Ba2HgZnO4 (P4/mmm) by PET-OMat-S (machine-learned potential) -> volume 19.6 Å3/atom
ordered Y$_{3}$Sc$_{0.5}$Ga$_{0.5}$N$_{4}$ (P2/m) by PET-OMAD-S (machine-learned potential) -> volume 13.3 Å3/atom
InC (P6$_{3}$/mmc) by MACE-MPA-0 (machine-learned potential) -> volume 16.8 Å3/atom
Zn$_{3}$Mn (P4/mmm), +0.75% biaxial strain in the (100) plane by PBE -> volume 13.9 Å3/atom; vs experiment: unstrained Zn3Mn (Pm-3m): volume 14.38 Å³/atom (diffraction)